Simulation summary

At the PET-MAD-S 1.6+D3(BJ) (machine-learned potential) level, GeF₄ (C2/c, No. 15) shows an average volume per atom of 14 A^3/atom. Measurements on GeF4 (I-43m) find a volume of 16.50 Å³/atom (diffraction). According to PET-OMAD-S (machine-learned potential), SnInNi₂ (Ama2, No. 40) (external pressure of 4 GPa) has an average volume per atom of 15 A^3/atom. At the r²SCAN level, Ru6Al5Si (Cmmm) shows an average volume per atom of 13 A^3/atom. According to r²SCAN, IrSr₂O₄ (I4/mmm, No. 139) has an average volume per atom of 14 A^3/atom. In experiments on IrSr2O4 (I41/acd), the volume is 13.89 Å³/atom (diffraction). At the GGA-PBEsol level, ZnNi₈ (I4/mmm, No. 139) (-1% axial strain in the [110] direction) shows an average volume per atom of 11 A^3/atom. According to rVV10, C₁₀H₁₀Br₂N₂ (P1̄, No. 2) has an average volume per atom of 12 A^3/atom. According to GGA-PBEsol, HgCuAgGeSe₄ (Ama2, No. 40) has an average volume per atom of 24 A^3/atom. At the HSEsol level, GaFeMo (I4mm, No. 107) (remark: doubtful) shows an average volume per atom of 13 A^3/atom. According to rev-vdW-DF2, ordered AuBSTe₀.₅Se₀.₅ (C2, No. 5) has an average volume per atom of 19 A^3/atom. According to MACE-MPA-0 (machine-learned potential), ZnAu₆Sc (C2/m, No. 12) (P4/mmm ordered phase) has an average volume per atom of 18 A^3/atom. According to r²SCAN, β1-UK₂F₆ has an average volume per atom of 15 A^3/atom. In the lab, it shows a volume of 15.49 Å³/atom (diffraction). According to TPSS, Y₄PSe₂S (P2/m, No. 10) has an average volume per atom of 23 A^3/atom. According to Stillinger-Weber (force field), ordered ZnSe₀.₂Te₀.₈ (Cm, No. 8) (+2% axial strain in the [001] direction) has an average volume per atom of 27 A^3/atom. At the rev-vdW-DF2 level, ZrTa2Se4Te2 (P3m1) shows an average volume per atom of 24 A^3/atom. According to r²SCAN, NaLaZr2O6 (R3) has an average volume per atom of 14 A^3/atom. At the GGA-PBEsol level, MnTl₂GeTe₄ (I4̄2m, No. 121) shows an average volume per atom of 29 A^3/atom. In experiments on it, the volume is 30.70 Å³/atom (175 K, diffraction).